Calculated properties

A neutral zinc interstitial (Zn<sub>i</sub>) in F6 In1 Mo1 Zn1 in P312 (27-atom cell) was studied in PBEsol, where its largest host-atom relaxation distance equals 0.338 Å.
Ge1 Pd3 Si2 Ti3 in P-6 was studied in r2SCAN, where its V/N equals 15.0 Å³/atom.
Within PBEsol, K1 O3 Pd1 Sm1 in C2/m is found to have a unit-cell parameter a of 13.05 Å, a cell length b of 3.891 Å, a c-axis lattice parameter of 7.331 Å, a crystallographic density D<sub>x</sub> of 6.342 g/cm^3, a mean distance to the closest neighbouring atom of 2.149 Å and a β angle of the conventional unit cell of 104.7 degrees. In experiments on it, a = 13.101, b = 3.928, c = 7.34 Å (294 K, X-ray diffraction, on the paper's own axes).
Within r2SCAN, Se (selenium) in Pm-3m is found to have a near-Fermi-level density of states (DOS, window half-width ≈ 0.4 eV) of 0.496 states/eV per atom.
Within LDA, a substitutional mercury impurity at the gold site (Hg<sub>Au</sub>) in Al4 Au1 Ga2 La1 in P4/mmm (25% Hg) is found to have a near-Fermi-level density of states (DOS, window half-width ≈ 0.4 eV) of 0.288 states/eV per atom.
Pt5Cu7 in Cmmm was studied in EAM (force field), where its V/N equals 12.6 Å³/atom.
The (11-20) surface of W2MoSiC4 in P3m1 (4.7 Å film) was studied in LDA (remark: doubtful: it includes the strain energy of another functional's geometry), where its surface energy per unit area equals 2.21 J/m².
Within BEEF-vdW, the As1 Ti2(001) surface in I4/mmm (14.1 Å film) is found to have a work function φ of 3.41 eV.
Within r2SCAN, a neutral lanthanum-site vacancy (V<sub>La</sub>) in Au1 Ba1 La1 Te3 in Cmcm (36-atom cell) is found to have an average outward displacement of the defect's nearest neighbors of 0.064 Å and a largest host-atom relaxation distance of 0.403 Å.
Within r²SCAN+rVV10, a neutral selenium interstitial (Se<sub>i</sub>) in Cr5 Na1 Se8 in C2/m (28-atom cell) is found to have a total spin moment per cell of 30 μ_B and a largest single-site spin moment (m<sub>max</sub>) of 3.234 μ_B.
A substitutional potassium impurity at the cesium site (K<sub>Cs</sub>) in Cl2 Cs2 F4 Pt1 in I4/mmm (1 in 8) was studied in r2SCAN, where its unit-cell parameter a equals 6.985 Å, its c-axis lattice parameter equals 8.247 Å, its ⟨d<sub>NN</sub>⟩ (dopant site, 12-fold coordination) equals 3.251 Å and its relative variation of the volume per atom equals -1.885 %.
A substitutional silver impurity at the manganese site (Ag<sub>Mn</sub>) in φ-Mn<sub>3</sub>Al<sub>10</sub> (1 in 6) was studied in HSE06 (remark: doubtful), where its ΔE<sub>sub</sub> equals 0.80 eV.